Calculated properties

| compound | symmetry | case | lab value | method | remark | result |
|---|---|---|---|---|---|---|
| GaAl3N3P | Cm | - | - | HSE12 | - | volume 12.7 Å³ per atom |
| tetragonal Cd$_2$Mg$_3$Rh | P4/mmm, No. 123 | - | - | DFT-LDA | - | energy of formation -0.29 eV per atom |
| triclinic CdPb$_5$S$_2$Se$_4$ | P1, No. 1 | - | - | DFT (PBEsol) | - | bulk modulus 52 GPa |
| tetragonal Cd$_2$InNaS$_4$ | I$\bar{4}$2m, No. 121 | - | - | hybrid DFT (HSE06) | - | volume 26.1 Å³ per atom |
| orthorhombic AlCo$_3$W$_2$ | Cmmm, No. 65 | - | - | hybrid DFT (HSE06) | without LO-TO splitting | top optical phonon 453 cm⁻¹ |
| hexagonal Cu$_2$Mo | P6/mmm, No. 191 | - | - | DFT (r2SCAN) | - | density 9.670 g/cm³; mean distance to the nearest neighbour 2.452 Å; lattice constant a 4.211 Å; lattice constant c 2.494 Å; mean distance from the Mo site to its 14 nearest neighbours 2.698 Å |
| monoclinic Ac$_4$N$_2$Te$_3$ | C2/m, No. 12 | - | - | DFT (PBEsol) | - | mean electron mass 0.41 electron masses |
| cubic Au$_2$MgY | Fm$\bar{3}$m, No. 225 | - | - | DFT (PBEsol) | - | electrons' mean free path at 300 K 5.966 nm |
| trigonal B$_3$P$_2$Sb | P3m1, No. 156 | - | - | HISS | - | volume 13.5 Å³ per atom |
| monoclinic F$_4$LaTe$_4$Y$_3$ | P2/m, No. 10 | - | - | hybrid DFT (HSE06) | - | mean distance from La to its 6 nearest neighbours 3.130 Å; mean distance from Y to its 6 nearest neighbours 2.627 Å |
| rhombohedral AlBaCu$_2$ | R$\bar{3}$m, No. 166 | +2.25% [0001] uniaxial strain, lateral dimensions fixed | - | PET-MAD-S 1.6 (machine-learned potential) | doubtful: a control may not isolate what it is meant to, or may not be quite as described | lowest optical phonon at the zone centre (negative if imaginary) 50.11 cm⁻¹ |
| tetragonal CdO (cadmium monoxide) | P4$_2$/mnm, No. 136 | - | CdO (Fm-3m): band gap = 0.84 eV (100 K, thermoreflectance) | PBEsol0 | - | computed band gap 1.69 eV |
| monoclinic S$_4$SiSr$_2$ | P2$_1$/m, No. 11 | - | band gap = 4.35 eV (monoclinic P21/m, powder, diffuse reflectance) | GLLB-SC | - | computed band gap 5.40 eV |
| tetragonal ordered Sr$_{0.25}$Ca$_{0.75}$S | P4/mmm, No. 123 | uniaxial strain ε = +1.5% along [110] | - | DFT (PBEsol) | - | energy relative to the unstrained cell 1.964 meV/atom; uniaxial stress, positive in tension 1.735 GPa |
| monoclinic Ge$_3$SSe$_2$Y$_6$ | C2/m, No. 12 | +1.5% equibiaxial strain in (001), other strain components zero | - | DFT (r2SCAN) | - | lowest optical phonon at the zone centre (negative if imaginary) 103.4 cm⁻¹ |
| tetragonal BaNa$_2$O$_4$Sn | I$\bar{4}$2m, No. 121 | - | - | DFT (r2SCAN) | - | density 4.749 g/cm³; mean distance to the nearest neighbour 2.142 Å; lattice constant a 5.915 Å; lattice constant c 7.317 Å; mean distance from Na to its 4 nearest neighbours 2.265 Å |